First-principles data

## InGa3N4 [Pmn21]
HSE06 results
calculated least direct gap: 2.33 eV
calculated band gap with spin-orbit coupling: 2.33 eV
measured: In0.25Ga0.75N (alloy, wurtzite, P63mc): band gap = 2.71 eV (film, spectroscopic ellipsometry); InGa3N4 (alloy, P63mc): band gap = 2.55 eV (film, 105 nm, 295 K, optical transmission)

## AgInSi2O6 [C2/c]
HSE06 results
calculated least direct gap: 3.82 eV
calculated band gap with spin-orbit coupling: 3.70 eV

## SrCe2O4 [Cc]
HSE06 results
calculated least direct gap: 3.37 eV
calculated band gap with spin-orbit coupling: 3.34 eV

## K3IrO5 [C2/m]
HSE06 results
calculated least direct gap: 2.28 eV

## trigonal Mg3Zn3Te3Se2S [P3m1, no. 156]
HSE06 results
calculated least direct gap: 2.11 eV
calculated band gap with spin-orbit coupling: 1.80 eV
density: 4.29 g/cm³
energy above competing phases: 27 meV/atom

## La4Cu2WO8Se2 [Ccce]
HSE06 results
calculated least direct gap: 2.00 eV
calculated band gap with spin-orbit coupling: 1.90 eV

## orthorhombic BeSiAs2 [Pna21, no. 33]
HSE06 results
calculated least direct gap: 1.75 eV
calculated band gap with spin-orbit coupling: 1.42 eV
density: 4.11 g/cm³
energy above competing phases: 12 meV/atom

## Al2TeO6 [P42/mnm]
HSE06 results
calculated least direct gap: 4.36 eV
calculated band gap with spin-orbit coupling: 4.36 eV

## trigonal AlTiAsO6 [P321, no. 150]
r2SCAN results
calculated least direct gap: 2.78 eV
calculated band gap with spin-orbit coupling: 2.78 eV

## hexagonal ordered In0.75Ga0.25N [P63mc, no. 186]
HSE06 results
calculated least direct gap: 1.14 eV
calculated band gap with spin-orbit coupling: 1.13 eV

## tetragonal Ti2Fe2Os2AlSb [P-4m2, no. 115]
HSE06 results
calculated least direct gap: 1.44 eV
calculated band gap with spin-orbit coupling: 1.39 eV

## monoclinic HfVS3 [C2/m, no. 12]
r2SCAN results
calculated least direct gap: 1.09 eV

## LaAl(BO3)2 [R-3]
HSE06 results
calculated least direct gap: 7.15 eV

## ThHf2S6 [P-31m]
r2SCAN+D4 results
calculated least direct gap: 2.30 eV

## trigonal calcium perrhenate [P-3m1, no. 164]
r2SCAN results
calculated least direct gap: 4.72 eV

## monoclinic Cd30SnSe21S11 [Cm, no. 8]
HSE06 results
calculated least direct gap: 1.39 eV